Crystal & Symmetry & experiment & Method & Computed band gap E$_g$ [eV] \\
\hline
rhombohedral Tl$_2$NiMnO$_6$ & R3, no. 146 & - & hybrid DFT (HSE06) & 2.06 \\
orthorhombic Au1 Cl3 K1 Rb3 & Amm2, No. 38 & - & r²SCAN+rVV10 & 2.58 \\
trigonal AlGe$_2$Se & P$\bar{3}$m1, no. 164 & - & hybrid DFT (HSE06) & 0.98 \\
rhombohedral Bi$_2$SnTe$_4$ & R$\bar{3}$m, no. 166 & - & hybrid DFT (HSE06) & 0.64 \\
Y5C2I8 & C2/m & - & r²SCAN+rVV10 & 0.00 \\
tetragonal Li$_2$BaPd$_2$ & P4/mmm, no. 123 & - & DFT-PBEsol & 0.00 \\
orthorhombic Lu(BF$_4$)F$_2$ & Pca2$_1$, no. 29 & - & hybrid DFT (HSE06) & 9.88 \\
monoclinic PdPtP$_4$ & P2$_1$/c, no. 14 & - & r²SCAN+rVV10 & 0.35 \\
Bi2IBr & C2/m & BiBr0.5I0.5 (alloy, C2/m): band gap = 0.1 eV (77 K, laser ARPES on cleaved) & hybrid DFT (HSE06) & 1.30 \\
BaCaCdSb2 & Cmc21 & - & r²SCAN+rVV10 & 0.57 \\
hexagonal Cs$_2$S$_2$ & P6$_3$/mmc, no. 194 & - & G0W0 with spin-orbit coupling & 3.89 \\
cubic NaCu$_3$S$_2$ & Fd$\bar{3}$m, no. 227 & - & hybrid DFT (HSE06) & 2.40 \\
chalcopyrite ZnSiP2 & I-42d & band gap = 2.08 eV (300 K, pseudodirect, reflectance spectra) & HSE06+D3 & 1.92 \\
monoclinic BaSrGe$_2$O$_6$ & C2/c, no. 15 & - & hybrid DFT (HSE06) & 5.06 \\
trigonal NaBiTeO$_6$ & P312, no. 149 & - & hybrid DFT (HSE06) & 2.93 \\
wurtz-stannite Li$_2$CdSnS$_4$ & - & band gap = 3.26 eV (powder, diffuse reflectance) & hybrid DFT (HSE06) & 3.10 \\